Simulation summary

PBEsol run on PdFe₅ (P3̄m1) finished: mass per unit volume = 8.827 g/cm³, average distance from each atom to its closest neighbor = 2.500 angstrom, lattice constant a = 2.623 angstrom, length of lattice vector c = 12.18 angstrom, Fe-site bond length averaged over the 12 nearest neighbours = 2.567 angstrom
PBEsol run on PtPd₂Co₂ (I4mm) finished: mass per unit volume = 13.34 g/cm³, average distance from each atom to its closest neighbor = 2.543 angstrom, lattice constant a = 2.663 angstrom, length of lattice vector c = 18.46 angstrom, Pt-site bond length averaged over the 12 nearest neighbours = 2.688 angstrom
r²SCAN run on W3GaC2 (P63/mmc) finished: mass per unit volume = 14.41 g/cm³, average distance from each atom to its closest neighbor = 2.232 angstrom, lattice constant a = 3.065 angstrom, length of lattice vector c = 18.28 angstrom, mean distance between the W site and its first-shell neighbors = 2.150 angstrom
PBEsol run on NiIr₅ (Cmmm) finished: mass per unit volume = 20.77 g/cm³, average distance from each atom to its closest neighbor = 2.651 angstrom, lattice constant a = 3.796 angstrom, unit-cell edge length b = 11.38 angstrom, length of lattice vector c = 3.773 angstrom, Ir-site bond length averaged over the 12 nearest neighbours = 2.679 angstrom
r²SCAN run on YO₃ (Cmcm) finished: mass per unit volume = 4.979 g/cm³, average distance from each atom to its closest neighbor = 1.757 angstrom, lattice constant a = 3.883 angstrom, unit-cell edge length b = 11.59 angstrom, length of lattice vector c = 4.058 angstrom, Y-site bond length averaged over the 4 nearest neighbours = 2.264 angstrom
r²SCAN run on InPtSi (Pnma) finished: mass per unit volume = 10.48 g/cm³, average distance from each atom to its closest neighbor = 2.588 angstrom, lattice constant a = 7.215 angstrom, unit-cell edge length b = 4.580 angstrom, length of lattice vector c = 6.480 angstrom, In-site bond length averaged over the 16 nearest neighbours = 3.226 angstrom
PBEsol run on Al₃Ru₂Mn (P4/mmm) finished: mass per unit volume = 7.120 g/cm³, average distance from each atom to its closest neighbor = 2.546 angstrom, lattice constant a = 2.994 angstrom, length of lattice vector c = 8.796 angstrom, Ru-site bond length averaged over the 8 nearest neighbours = 2.560 angstrom
PBEsol run on CoNi₄Nb (F4̄3m) finished: mass per unit volume = 9.281 g/cm³, average distance from each atom to its closest neighbor = 2.427 angstrom, lattice constant a = 6.516 angstrom, Ni-site bond length averaged over the 6 nearest neighbours = 2.304 angstrom
r²SCAN run on RhKCl₆ (R3̄) finished: mass per unit volume = 3.080 g/cm³, average distance from each atom to its closest neighbor = 2.438 angstrom, lattice constant a = 8.903 angstrom, length of lattice vector c = 8.358 angstrom, mean distance between the Cl site and its first-shell neighbors = 2.304 angstrom
r²SCAN run on W₂TaN₃ (R32) finished: mass per unit volume = 15.76 g/cm³, average distance from each atom to its closest neighbor = 2.199 angstrom, lattice constant a = 4.999 angstrom, length of lattice vector c = 8.626 angstrom, W-site bond length averaged over the 6 nearest neighbours = 2.201 angstrom
r²SCAN run on Zn₄NbTi (F4̄3m), (001) plane strained biaxially by -4.5% finished: mass per unit volume = 8.011 g/cm³, average distance from each atom to its closest neighbor = 2.524 angstrom, shortest Nb–neighbor distance in the first coordination shell = 2.826 angstrom, d_max from Nb to its first coordination shell = 3.007 angstrom, relative change in the (001) interplanar spacing = 3.546 %
r²SCAN run on ordered Zr₁.₅Ti₀.₅VGe₂ (Amm2) finished: mass per unit volume = 6.918 g/cm³, average distance from each atom to its closest neighbor = 2.590 angstrom, lattice constant a = 3.787 angstrom, unit-cell edge length b = 9.594 angstrom, length of lattice vector c = 9.435 angstrom, V-site bond length averaged over the 4 nearest neighbours = 2.625 angstrom
r²SCAN run on PtZr₃Hf₃Sb₂ (P6̄2m) finished: mass per unit volume = 10.66 g/cm³, average distance from each atom to its closest neighbor = 2.854 angstrom, lattice constant a = 7.791 angstrom, length of lattice vector c = 3.697 angstrom, Pt-site bond length averaged over the 6 nearest neighbours = 2.679 angstrom
r²SCAN run on Ti4SnN2 (Cmcm) finished: mass per unit volume = 6.015 g/cm³, average distance from each atom to its closest neighbor = 2.200 angstrom, lattice constant a = 3.222 angstrom, unit-cell edge length b = 10.58 angstrom, length of lattice vector c = 10.96 angstrom, Sn-site bond length averaged over the 6 nearest neighbours = 2.745 angstrom
PBEsol run on Mg4Ta2O9 (P-3c1), P-3c1 order with 17% unlike pairs finished: mass per unit volume = 5.789 g/cm³, average distance from each atom to its closest neighbor = 1.932 angstrom, lattice constant a = 5.259 angstrom, length of lattice vector c = 14.45 angstrom; vs experiment: Mg4Ta2O9 (P-3c1): a = 5.161, c = 14.043 Å
r²SCAN run on WTa₂ZrC₄ (C2/m) finished: mass per unit volume = 12.57 g/cm³, average distance from each atom to its closest neighbor = 2.210 angstrom, lattice constant a = 10.53 angstrom, unit-cell edge length b = 3.168 angstrom, length of lattice vector c = 5.508 angstrom, conventional unit-cell parameter β = 99.99 °